Simulation summary

Crystal & Space group & Case & Theory & Volume [Å3/atom] & experimental value \\
\hline
rhombohedral CuBiS$_2$ & R3m & - & PET-OMat-S (machine-learned potential) & 24 & CuBiS2 (Pnma): volume 21.85 Å³/atom (diffraction) \\
monoclinic Cd$_3$Sc$_2$SiO$_8$ & Cm & - & SevenNet-0 (machine-learned potential) & 13 & - \\
tetragonal NiAl$_7$ & I4/mmm & +2.4% equibiaxial strain in (001) & PET-OMAD-S (machine-learned potential) & 15 & - \\
tetragonal BaYAu$_2$O$_5$ & P4/mmm & - & DFT (PBE) & 16 & - \\
Sr2ScReO6 & Fm-3m & +0.75% biaxial strain in the (001) plane & SevenNet-l3i5 (machine-learned potential) & 13 & - \\
monoclinic Nb$_2$Mo$_2$Se$_5$Te$_3$ & Pm & - & r²SCAN+rVV10 & 23 & - \\
trigonal Ba$_2$SrZr$_2$SnO$_9$ & P3m1 & -1% equibiaxial strain in (0001) & MACE-MPA-0 (machine-learned potential) & 15 & - \\
orthorhombic HfGe$_2$SiO$_8$ & Imm2 & pressurized to 4 GPa & r2SCAN meta-GGA & 10 & - \\
orthorhombic Ta$_3$WO$_8$ & Immm & pressurized to 20 GPa & PET-OMat-S (machine-learned potential) & 11 & - \\
monoclinic In$_2$Ge$_2$O$_7$ & - & uniaxially strained by -0.8% along [100] & DFT (PBE) & 13 & unstrained In2Ge2O7 (C2/m): volume 12.54 Å³/atom (diffraction) \\
monoclinic GeSi$_2$ & Cm & uniaxially strained by -2% along [010] & Tersoff (force field) & 21 & - \\
cubic Ag$_2$NiSn & F$\bar{4}$3m & uniaxially strained by -1.5% along [001] & DFT (PBEsol) & 16 & - \\
orthorhombic Pd$_3$Nb$_2$Se$_8$ & Pbam & -3.6% equibiaxial strain in (010) & DFT (PBE) & 23 & - \\
cristobalite-type BAsO$_4$ & I$\bar{4}$ & +1.5% equibiaxial strain in (001) & PBE+D3(BJ) & 12 & unstrained BAsO4 (I-4): volume 11.26 Å³/atom (diffraction) \\
CdSiP2 & R3m & - & PET-MAD-S 1.6 (machine-learned potential) & 22 & - \\
tetragonal LaTaO$_4$ & P$\bar{4}$m2 & - & DFT (PBEsol) & 12 & LaTaO4 (Cmc21): volume 13.72 Å³/atom (diffraction) \\